Th2PON (P3m1) was studied in r²SCAN, where its calculated band gap equals 1.58 eV.
Sr(SCN)2 (strontium thiocyanate) (C2/c) was studied in r²SCAN, where its calculated band gap equals 4.24 eV.
CdI2-type hafnium ditelluride was studied in r²SCAN, where its calculated band gap equals 0.00 eV.
AgSbS2 (silver antimony sulfide) (Fdd2) was studied in r²SCAN+rVV10, where its calculated band gap equals 0.69 eV. In experiments on AgSbS2 (miargyrite, monoclinic, Cc), the band gap is 1.72 eV (powder, diffuse reflectance spectroscopy).
Within HSE06, NaLaZrO4 (Pnma) is found to have a calculated band gap of 5.48 eV.
Within DD-r²SCANH with spin-orbit coupling, CsIBr2 (cesium dibromoiodide) (R-3m) is found to have a calculated band gap of 3.64 eV.
Within r²SCAN, Ac2MgGeO6 (Fm-3m) is found to have a calculated band gap of 4.63 eV.
Within G0W0 with spin-orbit coupling, NaSb3O4I2 (P1) is found to have a calculated band gap of 3.17 eV.
Within HSE06, LiSr2NTe (P4/mmm) is found to have a calculated band gap of 0.95 eV.
PbO (lead(II) oxide) (P4/nmm) was studied in HSE06, where its calculated band gap equals 2.23 eV. As measured, PbO (P4/nmm) has a band gap of 1.8 eV (tetragonal alpha-PbO (litharge), single crystal, reflectivity).
Within GW (G0W0 from r²SCAN), BaGa2SnSe6 (P1) is found to have a calculated band gap of 2.92 eV. Experimentally, BaGa2SnSe6 (trigonal, R3) has a band gap of 1.95 eV.
Within r²SCAN+rVV10, LiBaAs (P-6m2) is found to have a calculated band gap of 0.95 eV.
KCoTiO4 (P21/m) was studied in r²SCAN+rVV10, where its calculated band gap equals 1.60 eV.
Within r²SCAN, K2Pd2In (P4/nmm) is found to have a calculated band gap of 0.00 eV.
Within PBE0, Li2Si3B2O10 (P3121) is found to have a calculated band gap of 8.34 eV.
Within HSE06, LiAsTe2 (Cc) is found to have a calculated band gap of 0.64 eV.
Within HSE06, HgCd(SeCN)4 (I-4) is found to have a calculated band gap of 3.25 eV.
KBaBi (Pnma) was studied in HSE06, where its calculated band gap equals 0.83 eV.
Within HSE06, CsAgF4 (I4/mcm) is found to have a calculated band gap of 4.03 eV.
Li3CoNi3Al7 (R-3) was studied in r²SCAN, where its calculated band gap equals 0.00 eV.
Within r²SCAN+D4, GaAlP2S8 (P222) is found to have a calculated band gap of 2.93 eV.
Within HSE06, Sr2Ca2InSb (P21/m) is found to have a calculated band gap of 0.06 eV.
Within HSE06, Ag3TeI (Pmm2) is found to have a calculated band gap of 1.04 eV.
Zn3Si2S3 (R3m) was studied in r²SCAN, where its calculated band gap equals 0.72 eV.